Computed values

| Formula | Space group | Case | Method | Remark | Result | observed |
|---|---|---|---|---|---|---|
| AsSbSeTe2 | - | two-dimensional crystal | rSCAN | - | EA 4.34 eV | - |
| rutile SnO2 | - | +3% biaxial strain parallel to (001) | GGA-PBEsol | - | mean atomic volume 12.7 A^3/atom | unstrained SnO2 (P42/mnm): volume = 11.92 Å³/atom (diffraction) |
| ZnAl2ZrN4 | Pm, monoclinic | P = 6 GPa | GLLB-SC | - | electron band mass 0.38 m_0 | - |
| w-BN | - | uniaxial [11-20] strain of -2% | PBE+D3(BJ) | - | calculated band gap Eg 4.99 eV | unstrained BN (hexagonal, P63/mmc): band gap = 6.4 eV (approximate) |
| Ta2Nb2AsP3 | C2, monoclinic | - | PET-OMAD-S (machine-learned potential) | - | K0 183 GPa | - |
| Cs2ClBr | P4/mmm, tetragonal | - | HSE | - | calculated band gap Eg 6.11 eV | - |
| YInS2Cl2 | - | two-dimensional crystal | GGA-PBEsol | - | calculated band gap Eg 2.92 eV | - |
| B2 LiAg | - | - | PBEsol+U | - | mean atomic volume 14.9 A^3/atom | volume = 15.90 Å³/atom (diffraction) |
| MgCd2ZnSe4 | I-4 | - | GGA-PBE | - | mean atomic volume 27.4 A^3/atom | - |
| SnGe9Si6 | P3m1, trigonal | - | GGA-PBE | - | length of lattice vector a 4.024 Å; unit-cell parameter c 26.45 Å; D_calc 4.213 g/cm³; average nearest-neighbor distance 2.450 Å; distance from germanium to the closest atom in its first coordination shell 2.405 Å; first-shell Ge bond distance (max.) 2.570 Å | - |
| NbW3S8 | Pmm2 | - | optB88-vdW | - | ΔEf -1.09 eV/atom | - |
| K2SeBr6 | Fm-3m, cubic | uniaxial [111] strain of +1% | HSE06@PBE | - | calculated band gap Eg 2.44 eV | - |
| InAlP2 | Cm, monoclinic | - | GGA-PBEsol | - | length of lattice vector a 13.29 Å; b lattice parameter 4.008 Å; unit-cell parameter c 11.34 Å; D_calc 3.718 g/cm³; average nearest-neighbor distance 2.406 Å; ∠(a, c) of the conventional cell 115.2 ° | - |
| Rh2Co4CuAl7 | Amm2, orthorhombic | +1.8% shear, axes [100] and [010] | MACE-MPA-0 (machine-learned potential) | - | total energy per atom referenced to zero strain 1.523 meV per atom; shearing stress 2.187 GPa | - |
| AuSn3 | Fm-3m, cubic | - | GGA-PBE | without LO-TO splitting | highest-frequency Γ mode without LO–TO splitting 87 cm-1 | - |
| HfO2 | P42/nmc | -1.2% biaxial strain in the (100) plane | GGA-PBEsol | - | unit-cell parameter c 5.069 Å; D_calc 10.96 g/cm³; average nearest-neighbor distance 2.057 Å; distance from oxygen to the closest atom in its first coordination shell 2.051 Å; first-shell O bond distance (max.) 2.070 Å; εzz (z normal to the (100) plane) 0.964 % | unstrained HfO2 (phase not stated): density = 10.01 g/cm³ |